| crystal | symmetry | case | theory | remark | result | lab value |
|---|---|---|---|---|---|---|
| TiAl3-type Pd3In | - | - | optB88-vdW | - | minimum optical phonon frequency ω_min at the Γ point (imaginary modes negative) 125.4 cm^-1 | - |
| tetragonal Zr2Ta2Au | I4/mmm | - | PET-OMAD-S (machine-learned potential) | - | minimum optical phonon frequency ω_min at the Γ point (imaginary modes negative) 76.14 cm^-1 | - |
| triclinic ordered Al0.5Ga1.5Se3 | P1 | - | B3LYP | - | minimum optical phonon frequency ω_min at the Γ point (imaginary modes negative) 53.63 cm^-1 | - |
| rhombohedral CsAlC2O6 | R-3 | - | DFT-r2SCAN | - | minimum optical phonon frequency ω_min at the Γ point (imaginary modes negative) 72.82 cm^-1; lattice thermal conductivity at 300 K, averaged over x, y and z 3.714 W/(m K); phonon thermal conductivity perpendicular to the c-axis at 300 K 4.754 W/(m K); c-axis lattice thermal conductivity at 300 K 1.633 W/(m K); mean κ_lat of the monoisotopic crystal at T = 300 K 3.727 W/(m K) | - |
| trigonal ordered ZnSe0.125Te0.875 | P3m1 | -3% biaxial strain in (10-10), no Poisson relaxation | DFT-r2SCAN | - | minimum optical phonon frequency ω_min at the Γ point (imaginary modes negative) 20.08 cm^-1 | - |
| monoclinic CaP4 | P21/c | - | PET-MAD-S 1.6 (machine-learned potential) | - | minimum optical phonon frequency ω_min at the Γ point (imaginary modes negative) 95.40 cm^-1; lattice thermal conductivity at 300 K, averaged over x, y and z 5.061 W/(m K); mean κ_lat of the monoisotopic crystal at T = 300 K 5.085 W/(m K) | - |
| tetragonal TaF4 | I4/mmm | biaxial ε∥ = -3%, (001) plane | DFT (LDA) | - | minimum optical phonon frequency ω_min at the Γ point (imaginary modes negative) 132.2 cm^-1 | - |
| Ta2VMo2 | R-3m | - | PET-MAD-S 1.6 (machine-learned potential) | - | minimum optical phonon frequency ω_min at the Γ point (imaginary modes negative) 124.0 cm^-1 | - |
| monoclinic TaAu5 | C2/m | - | MACE-MPA-0 (machine-learned potential) | doubtful: it relaxed to a cell whose proportions differ from the given one's by over 8% | minimum optical phonon frequency ω_min at the Γ point (imaginary modes negative) 56.95 cm^-1 | - |
| beta-cristobalite SiO2 | I-42d | +1% uniaxial strain along [110] | DFT-PBEsol | - | minimum optical phonon frequency ω_min at the Γ point (imaginary modes negative) 117.9 cm^-1 | - |
| hexagonal LuVN2 | P63/mmc | - | PET-MAD-S 1.6 (machine-learned potential) | - | minimum optical phonon frequency ω_min at the Γ point (imaginary modes negative) 84.79 cm^-1 | - |
| Cu3N | Pm-3m | - | PBEsol+U | - | minimum optical phonon frequency ω_min at the Γ point (imaginary modes negative) 89.43 cm^-1 | - |
| tetragonal YMnSi | P4/nmm | in the LaMnSi lattice | rVV10 | - | minimum optical phonon frequency ω_min at the Γ point (imaginary modes negative) 103.2 cm^-1 | - |
| Cs2SrPb2Se4 | C2/m | -1.5% biaxial strain in the (001) plane, other dimensions held | DFT-PBEsol | - | minimum optical phonon frequency ω_min at the Γ point (imaginary modes negative) 30.32 cm^-1 | - |
| macedonite (PbTiO3) | - | biaxial ε∥ = +2%, (100) plane | DFT-r2SCAN | - | minimum optical phonon frequency ω_min at the Γ point (imaginary modes negative) 96.73 cm^-1; lattice thermal conductivity at 300 K, averaged over x, y and z 5.048 W/(m K); phonon thermal conductivity perpendicular to the c-axis at 300 K 5.896 W/(m K); c-axis lattice thermal conductivity at 300 K 3.352 W/(m K); mean κ_lat of the monoisotopic crystal at T = 300 K 5.060 W/(m K) | unstrained PbTiO3 (P4mm): thermal conductivity = 2 W/(m K) (single crystal), thermal conductivity = 5.03 W/(m K) (300 K) |
| cubic W | Pm-3n | biaxial ε∥ = +1.5%, (001) plane | DFT-r2SCAN | - | minimum optical phonon frequency ω_min at the Γ point (imaginary modes negative) 94.54 cm^-1 | - |